Compound & Symmetry & Case & Method & Remark & Result & experiment \\
\hline
Sc$_{8}$P$_{3}$S$_{4}$O & R-3m & arsenic on the phosphorus site, substituted fraction x = 1/6 & DFT-r2SCAN & - & ΔE$_{sub}$ 0.53 eV & - \\
Pd$_{8}$AuIn$_{2}$ (100) surface & C2/m & thickness t = 13.4 Å & SG4 & - & N(E) within ~0.2 eV of E$_{F}$ 0.637 states/eV per atom & - \\
ilmenite-type cadmium metastannate & - & sulfur on the oxygen site, substituted fraction x = 1/24 & DFT-PBEsol & - & ΔE$_{sub}$ 2.60 eV & - \\
SiBi$_{4}$Se$_{7}$ & P-3m1 & - & DFT-HSE06 & - & calculated largest energy gap near the Fermi level 0.793 eV; calculated gap between the highest occupied and lowest unoccupied levels 0.793 eV & - \\
Ag2MnAlS4 & #82 & - & DFT-HSE06 & - & DOS spin polarization near E$_{F}$ 96.96 %; largest single-site spin moment (m$_{max}$) 4.241 μ_B & - \\
TaMo2Si6 & C2/m & (001) surface, 9.0 Å film & BEEF-vdW & - & workfunction 4.41 eV & - \\
1T'-tantalum(IV) telluride & - & - & HSE12 & - & calculated VBM–CBM gap 0.00 eV & band gap 0 eV (metallic, no gap) \\
Ba$_{3}$Ca (11-20) surface & P-6m2 & thickness t = 4.2 Å & DFT (LDA) & doubtful: it includes the strain energy of another functional's geometry & surface energy 0.46 J/m2 & - \\
Mg$_{3}$Ga & Pmmn & mercury on the gallium site, substituted fraction x = 1/8 & DFT (LDA) & doubtful: it includes the strain energy of another functional's geometry & ΔE$_{sub}$ -0.67 eV & - \\
Pd$_{5}$Au$_{7}$ & - & (100)-oriented film, ~13 Å thick ({10-12} of the parent hexagonal lattice), outermost Au replaced by Ni & DFT-r2SCAN & doubtful & workfunction 4.99 eV & - \\
ScZnSn & Pnma & - & r²SCAN+SOC & - & N(E) within ~0.4 eV of E$_{F}$ 0.497 states/eV per atom & - \\
Sc$_{3}$Te$_{2}$S$_{2}$ & C2/m & - & DFT-PBEsol & - & N(E) within ~0.2 eV of E$_{F}$ 0.301 states/eV per atom; G$_{VRH}$ 36.68 GPa; Hill Young's modulus E$_{H}$ 91.94 GPa; polycrystalline Poisson's ratio ν (Hill average) 0.253; longitudinal sound speed in the polycrystalline material 4.834 km/s; transverse elastic wave velocity in the polycrystal 2.779 km/s & - \\